r²SCAN+U gives Fe3ScO6 [P-1] a largest local moment of 3.92 Bohr magnetons, a spontaneous magnetization of 0.00 T and a lowest energy among non-FM spin configurations, referenced to FM of -188 meV per magnetic atom.
r²SCAN+rVV10 gives BeCl6CrCs2 [P21/m, no. 11] a largest local moment of 3.41 Bohr magnetons, a spontaneous magnetization of 0.00 T and a lowest energy among non-FM spin configurations, referenced to FM of -16 meV per magnetic atom.
r²SCAN+U predicts that Ca2CeO5Sc [Cmcm, no. 63] (remark: the magnetic order is undecided) has a largest local moment of 0.92 Bohr magnetons, a spontaneous magnetization of 0.09 T and a lowest energy among non-FM spin configurations, referenced to FM of 0.0 meV per magnetic atom.
DFT (r2SCAN) predicts that Mn2Pt8Si3 [I4/mmm, no. 139] has a largest local moment of 4.05 Bohr magnetons, a spontaneous magnetization of 0.00 T, a magnitude of the spin polarization at the Fermi level of 0.0 % and a lowest energy among non-FM spin configurations, referenced to FM of -95 meV per magnetic atom.
DFT (r2SCAN) gives O8PaTh3 [Cmmm, no. 65] a largest local moment of 0.73 Bohr magnetons, a spontaneous magnetization of 0.00 T and a lowest energy among non-FM spin configurations, referenced to FM of -16.9 meV per magnetic atom.
DFT (r2SCAN) gives CaMnSi2O6 [C2/c] a largest local moment of 4.18 Bohr magnetons, a spontaneous magnetization of 0.00 T and a lowest energy among non-FM spin configurations, referenced to FM of -13 meV per magnetic atom.
DFT (r2SCAN) predicts that CoFeVO5 [C2/c] has a largest local moment of 3.77 Bohr magnetons, a spontaneous magnetization of 0.00 T and a lowest energy among non-FM spin configurations, referenced to FM of -119 meV per magnetic atom.
DFT-PBEsol gives Fe2ScSi2 [Pbcm, no. 57] a largest local moment of 1.48 Bohr magnetons, a spontaneous magnetization of 0.00 T and a lowest energy among non-FM spin configurations, referenced to FM of -34 meV per magnetic atom.
DFT (r2SCAN) gives Cr2H13Li5 [P1, no. 1] a largest local moment of 2.57 Bohr magnetons, a spontaneous magnetization of 0.00 T and a lowest energy among non-FM spin configurations, referenced to FM of -12 meV per magnetic atom.
r²SCAN+U predicts that F3MnNa [Fddd, no. 70] has a largest local moment of 4.27 Bohr magnetons, a spontaneous magnetization of 0.79 T and a lowest energy among non-FM spin configurations, referenced to FM of 2 meV per magnetic atom.
DFT-PBE gives Cl6CrCs3 [P21/c, no. 14] a largest local moment of 2.67 Bohr magnetons, a spontaneous magnetization of 0.00 T and a lowest energy among non-FM spin configurations, referenced to FM of 0.0 meV per magnetic atom.
DFT (r2SCAN) predicts that FeO3Pr [I4/mmm, no. 139] (remark: 4f moments left out) has a largest local moment of 3.78 Bohr magnetons, a spontaneous magnetization of 0.00 T and a lowest energy among non-FM spin configurations, referenced to FM of -332 meV per magnetic atom. Experimentally, FeO3Pr (Pnma) has a saturation magnetisation of 0.0071 T (weak ferromagnetism of canted antiferromagnet).
r²SCAN+U predicts that Cr3Fe3O8 [P-42m, no. 111] (remark: the magnetic order is undecided) has a largest local moment of 4.00 Bohr magnetons, a spontaneous magnetization of 0.47 T and a lowest energy among non-FM spin configurations, referenced to FM of -51 meV per magnetic atom.
r²SCAN+U predicts that Co2Li2O12S3 [Fmm2, no. 42] has a largest local moment of 2.62 Bohr magnetons, a spontaneous magnetization of 0.00 T and a lowest energy among non-FM spin configurations, referenced to FM of -4 meV per magnetic atom.
DFT-PBE predicts that Cs4CoO4 [P-421c] has a largest local moment of 2.79 Bohr magnetons, a spontaneous magnetization of 0.00 T and a lowest energy among non-FM spin configurations, referenced to FM of -3 meV per magnetic atom.
DFT (r2SCAN) predicts that MnO2 [Pbcn] has a largest local moment of 2.40 Bohr magnetons, a spontaneous magnetization of 0.00 T and a lowest energy among non-FM spin configurations, referenced to FM of -46.3 meV per magnetic atom. In the lab, MnO2 (rutile, P42/mnm) shows an ordered moment of 2.34 μB (for Mn, neutron scattering).
DFT (r2SCAN) predicts that CaCdMn2O6 [Pmn21, no. 31] has a largest local moment of 2.43 Bohr magnetons, a spontaneous magnetization of 0.00 T and a lowest energy among non-FM spin configurations, referenced to FM of -27 meV per magnetic atom.
r²SCAN+U gives CrF5NbO [P1, no. 1] a largest local moment of 3.05 Bohr magnetons, a spontaneous magnetization of 0.00 T and a lowest energy among non-FM spin configurations, referenced to FM of -3 meV per magnetic atom.
DFT (r2SCAN) predicts that FeMnS4Tl2 [C2, no. 5] (remark: the magnetic order is undecided) has a largest local moment of 3.28 Bohr magnetons, a spontaneous magnetization of 0.00 T and a lowest energy among non-FM spin configurations, referenced to FM of -422 meV per magnetic atom.
DFT (r2SCAN) predicts that TaMnSi [P-62m] has a largest local moment of 2.56 Bohr magnetons, a spontaneous magnetization of 0.00 T, a magnitude of the spin polarization at the Fermi level of 0.0 % and a lowest energy among non-FM spin configurations, referenced to FM of -138 meV per magnetic atom.
r²SCAN+U gives Li4AlCr3O8 [P2/m] a largest local moment of 2.41 Bohr magnetons, a spontaneous magnetization of 0.00 T and a lowest energy among non-FM spin configurations, referenced to FM of -50 meV per magnetic atom.
DFT (r2SCAN) gives CoCs4IO2 [Cmmm, no. 65] a largest local moment of 1.69 Bohr magnetons, a spontaneous magnetization of 0.00 T and a lowest energy among non-FM spin configurations, referenced to FM of -1 meV per magnetic atom.
DFT (r2SCAN) predicts that AsMnPt5 [P4/mmm, no. 123] has a largest local moment of 4.20 Bohr magnetons, a spontaneous magnetization of 0.50 T, a magnitude of the spin polarization at the Fermi level of 21 % and a lowest energy among non-FM spin configurations, referenced to FM of 21 meV per magnetic atom. In the lab, AsMnPt5 (P4/mmm) shows a saturation moment per atom of 0.5059 μB (tetragonal MgPt5As-type, powder, 1.8 K, field-dependent magnetisation).
r²SCAN+U gives AuF3Fe2 [C2, no. 5] a largest local moment of 3.32 Bohr magnetons, a spontaneous magnetization of 0.00 T and a lowest energy among non-FM spin configurations, referenced to FM of -11.7 meV per magnetic atom.